Simulation summary

[r²SCAN+rVV10] W2TcSn [Fm-3m]: calculated band-gap energy = 0.00 eV
[hybrid DFT (HSE06)] Rb2SeCl6 [No. 225]: calculated band-gap energy = 3.12 eV
[r²SCAN+rVV10] Nb3BrCl6 [No. 139]: calculated band-gap energy = 0.62 eV
[DFT (r2SCAN)] CuMo6S8 [No. 1]: calculated band-gap energy = 0.00 eV
[HSE06+D3] BN [No. 194]: calculated band-gap energy = 4.86 eV; vs observed: band gap = 6.4 eV (hexagonal, approximate)
[an optimally tuned hybrid with spin-orbit coupling] Tl2MoO4 [C2]: calculated band-gap energy = 5.24 eV
[DD-r²SCANH with spin-orbit coupling] Au3NbTe4 [No. 215]: calculated band-gap energy = 1.52 eV
[DFT (r2SCAN)] LaInSi [No. 74]: calculated band-gap energy = 0.00 eV
[DD-r²SCANH with spin-orbit coupling] K2ZnH4 [No. 11]: calculated band-gap energy = 6.90 eV
[r²SCAN+D4] Cu2SO4 [No. 70]: calculated band-gap energy = 1.61 eV
[hybrid DFT (HSE06)] Mo2SeCl2 [No. 63]: calculated band-gap energy = 1.55 eV
[hybrid DFT (HSE06)] beta-Cu2HgI4: calculated band-gap energy = 1.78 eV; vs observed: Cu2HgI4 (I-42m): band gap = 1.96 eV (film, optical measurement)
[DFT (r2SCAN)] Pb3TiO6 [R3]: calculated band-gap energy = 1.73 eV
[DD-r²SCANH] 1T-SiS2 [P-3m1]: calculated band-gap energy = 2.72 eV
[DFT (r2SCAN)] LiPdZn [No. 65]: calculated band-gap energy = 0.00 eV
[DFT (r2SCAN)] CaB4O7 [No. 31]: calculated band-gap energy = 7.11 eV